Computed values

Within r²SCAN, tetragonal Cd4 S2 Se1 Te1 (I-42m) is found to have an electron effective mass of 0.12 m0.
In the lab, unstrained SnCu (P63/mmc) shows a volume of 19.33 Å³/atom (diffraction). Within r²SCAN, NiAs-type SnCu (-2.4% (10-10) biaxial strain) is found to have an average volume per atom of 18 Å3/atom.
SrHfP2O8 (P-3) was studied in HISS+SOC, where its lowest zone-centre optic mode frequency (negative when imaginary) equals -50.87 cm^-1.
Within PBEsol+D3(BJ), β-gallium selenide is found to have a lowest zone-centre optic mode frequency (negative when imaginary) of 25.65 cm^-1.
Within HSE, In3GaSbAs3 (Amm2) (+2.4% biaxial strain in the (100) plane) is found to have an average volume per atom of 30 Å3/atom.
KZrO3 (C2/m) was studied in GGA-PBEsol, where its static dielectric constant equals 13.
trigonal C5 Ta2 V2 W1 (P3m1) was studied in GGA-PBEsol, where its lowest zone-centre optic mode frequency (negative when imaginary) equals 62.49 cm^-1.
Within BLYP, rhombohedral ordered ZnS₀.₄Se₀.₆ (R-3m) is found to have a mean density of states in a window of roughly ±0.2 eV centred on EF of 0.278 states/eV per atom.